Computed values

Task: estimate the PET-OMat-S (machine-learned potential) result for YIn2S3 (P-3m1) (remark: without LO-TO splitting).
Answer: highest Γ-point phonon frequency 257 1/cm

In the lab, InTaO4 (P2/c) shows a highest zone-centre phonon of 829 cm⁻¹ (powder, Raman scattering).
Q: What does r2SCAN+D3(BJ) give for InTaO4 (C2/m) (remark: without LO-TO splitting)?
A: The highest Γ-point phonon frequency is 969 1/cm.